DFT results

## delta-hafnium mononitride
PBE results
mean atomic volume: 11.7 Å^3/atom
expt.: volume = 11.53 Å³/atom (diffraction)

## W4Nb intermetallic (I4/mmm, #139)
PET-OMat-S (machine-learned potential) results
G_Hill: 112.7 GPa
VRH Young's modulus: 296.4 GPa
C11: 447.1 GPa
C12: 182.3 GPa
C13: 176.5 GPa
C33: 438.8 GPa

## RhAuPb4 intermetallic (I422, #97), +2% (001) biaxial strain
PET-OMat-S (machine-learned potential) results
mean atomic volume: 25.2 Å^3/atom

## Sc6AlN7 (R-3m)
PET-OMAD-S+D3(BJ) (machine-learned potential) results
remark: without LO-TO splitting
highest phonon wavenumber at q = 0 (without LO–TO splitting): 692 cm-1

## CdSn3Mg2O6 (cadmium tin magnesium oxide) (P4mm, #99)
PBE+D3(BJ) results
density: 5.415 g/cm^3
average nearest-neighbor distance: 2.134 Å
a-axis lattice constant: 3.958 Å
c lattice constant: 12.00 Å
avg. NN distance at the Mg site (4 neighbors): 2.007 Å

## NbW2MoSe8 (niobium tungsten molybdenum selenide) (Imm2, #44), +0.75% (010) biaxial strain
r2SCAN results
calculated band gap: 0.00 eV

## B32 lithium aluminide
PBE results
remark: without LO-TO splitting
highest phonon wavenumber at q = 0 (without LO–TO splitting): 361 cm-1

## BiSbTe3, two-dimensional (2D) nanosheet, biaxial strain ε_∥ = +0.75%
HSE06@PBE results
conduction band minimum below the vacuum level: 4.21 eV

## PbCsCl2Br perovskite (P4/mmm, #123)
PBE results
minimum optical phonon frequency ω_min at the Γ point (imaginary modes negative): -28.22 cm-1

## Ga2NP (Pm, #6), +2% biaxial strain parallel to (100), zero out-of-plane strain
PBEsol results
average nearest-neighbor distance: 2.100 Å
shortest N nearest-neighbour distance: 1.970 Å
d_max from N to its first coordination shell: 2.173 Å

## LuVS4 (lutetium vanadium sulfide) (I4_1/amd, #141)
r2SCAN results
calculated band gap: 0.81 eV

## CdMn3S4 (cadmium manganese sulfide) (P-3m1, #164), at a pressure of 1.5 GPa
PBE results
a-axis lattice constant: 3.636 Å
c lattice constant: 12.19 Å
density: 4.823 g/cm^3
average nearest-neighbor distance: 2.575 Å

## ordered Ge0.25Si0.75O2 (C2, #5), -0.8% (001) biaxial strain
WC results
effective mass of electrons: 0.62 m0

## Cs3NbAl2Ge3 (cesium niobium aluminum germanide) (P-62m, #189)
PBE results
mean density of states in a window of roughly ±0.2 eV centred on E_F: 0.902 states/eV per atom

## LuYO3 (P3m1), +1% biaxial strain in the (0001) plane
PBE results
mean atomic volume: 13.5 Å^3/atom

## W4S3Se5 (Cm), +3% uniaxial strain along [010], other dimensions held
PET-OMat-S+D3(BJ) (machine-learned potential) results
total energy per atom referenced to zero strain: 10.32 meV/atom
uniaxial stress (+ tensile, − compressive): 5.559 GPa

## In5GaN6 (indium gallium nitride) (Cm, #8), uniaxially strained by +1.6% along [001], zero transverse strain
LDA results
average nearest-neighbor distance: 2.073 Å
shortest N nearest-neighbour distance: 1.962 Å
d_max from N to its first coordination shell: 2.177 Å

## Al4N2AsSb (P-42m, #111)
PBEsol results
formation enthalpy: -0.48 eV atom⁻¹

## Pt2AuSn intermetallic (Fm-3m, #225)
AM05 results
mean density of states in a window of roughly ±0.2 eV centred on E_F: 0.463 states/eV per atom
average electron speed at the Fermi level: 8.654 10⁵ m/s

## WReS4 (tungsten rhenium sulfide) (Cm, #8), +1.5% (100) biaxial strain
PBEsol results
mean density of states in a window of roughly ±0.2 eV centred on E_F: 0.497 states/eV per atom

## RuFe intermetallic (Cmmm, #65)
PBE results
net magnetization: 1.65 μ_B/atom

## KRu4O8 (potassium ruthenium oxide) (I4/m, #87), uniaxial strain ε = +1% along [001]
PBEsol results
mean density of states in a window of roughly ±0.4 eV centred on E_F: 0.682 states/eV per atom

## bismuth scandate (Pm-3m, #221), at a pressure of 5 GPa
PBEsol results
enthalpy with the R3c phase taken as zero: 306.0 meV/atom

## Lu4PtAuAg2 (R-3m)
LDA results
mean density of states in a window of roughly ±0.2 eV centred on E_F: 0.532 states/eV per atom